disilver trioxide (space group Fdd2) / GGA-PBE / average volume per atom 13.2 A^3/atom; vs measured: volume = 12.36 Å³/atom (diffraction)
Hf3S4Se2 (space group C2/m) / PET-MAD-S 1.6+D3(BJ) (machine-learned potential) / average volume per atom 23.4 A^3/atom
Cd12S10TeSe (space group P1) / GGA-PBEsol / average volume per atom 25.8 A^3/atom
iron (space group Fm-3m) / GGA-PBE (remark: doubtful) / average volume per atom 10.4 A^3/atom; vs measured: Fe (Im-3m): volume = 11.78 Å³/atom (diffraction)
ordered In0.75Ga0.25Te0.5Se0.5 (space group C2) / AM05 / average volume per atom 29.0 A^3/atom
V6CoNi (space group Pm-3) / revPBE / average volume per atom 12.9 A^3/atom
ordered Sc0.5In0.25Al0.25N (space group P3m1) / GGA-PBE / average volume per atom 13.9 A^3/atom
ThRhGa (space group P-62m) / PET-OMat-S (machine-learned potential) / average volume per atom 20.8 A^3/atom
zinc-blende InAs (space group F-43m) / GGA-PBE / average volume per atom 29.4 A^3/atom; vs measured: volume = 27.79 Å³/atom (diffraction)
Si7C (space group Cm) / GGA-PBEsol / average volume per atom 17.7 A^3/atom
ordered Ge0.75Si0.25O2 (space group P2/m) / CHGNet 0.3.0 (machine-learned potential) / average volume per atom 9.3 A^3/atom
LiYAlSi2 (space group Imm2) / PET-OMat-S (machine-learned potential) / average volume per atom 19.2 A^3/atom
Ga5Sb4Bi (space group R3m) / GGA-PBE / average volume per atom 30.7 A^3/atom
In3NPAs (space group P3m1) / GGA-PBE / average volume per atom 23.7 A^3/atom
Mg4Zn3O7 (space group C2/m) / rigid-ion Morse (force field) / average volume per atom 9.3 A^3/atom
t-barium tetrafluorostannate / PET-OMat-S+D3(BJ) (machine-learned potential) / average volume per atom 17.5 A^3/atom
AcOCl (space group P4/nmm) / LDA / average volume per atom 20.2 A^3/atom; vs measured: volume = 21.31 Å³/atom (diffraction)
ordered Hf0.5Ti0.5O2 (space group I41/a) / WC / average volume per atom 10.5 A^3/atom
Zn3Al2O6 (space group Cm) / SevenNet-l3i5 (machine-learned potential) / average volume per atom 10.9 A^3/atom
ordered Hf0.75Zr0.25O2 (space group I-42m) / GGA-PBEsol / average volume per atom 11.0 A^3/atom
manganese metal (space group Fm-3m) / GGA-PBEsol (remark: doubtful) / average volume per atom 10.4 A^3/atom; vs measured: Mn (I-43m): volume = 12.21 Å³/atom (298 K, diffraction)
indium (space group I4/mmm) / revPBE / average volume per atom 28.9 A^3/atom; vs measured: volume = 25.49 Å³/atom (diffraction)
corundum-type gallia / GGA-PBEsol / average volume per atom 9.7 A^3/atom; vs measured: Ga2O3 (C2/m): volume = 10.44 Å³/atom (273 K, diffraction)
GaAlO3 (space group R3c) / MACE-MPA-0 (machine-learned potential) / average volume per atom 9.3 A^3/atom
Ge2SbBiSe5 (space group P3m1) / LDA / average volume per atom 24.0 A^3/atom
HfVTe4 (space group P2/m) / PBE+D3(BJ) / average volume per atom 26.2 A^3/atom
Mg2Ge3O8 (space group C2/m) / r²SCAN / average volume per atom 10.3 A^3/atom
MgTiAgTl (space group F-43m) / r²SCAN / average volume per atom 19.2 A^3/atom
ordered CdSe0.75S0.25 (space group P-43m) / SevenNet-l3i5 (machine-learned potential) / average volume per atom 29.0 A^3/atom
CoAg (space group R-3m) / GGA-PBEsol / average volume per atom 13.8 A^3/atom
Ta3Al3C5 (space group Cm) / RPBE / average volume per atom 11.6 A^3/atom
AlF3 (space group Pm-3m) / GGA-PBEsol / average volume per atom 11.9 A^3/atom; vs measured: AlF3 (R-3c): volume = 10.90 Å³/atom (diffraction)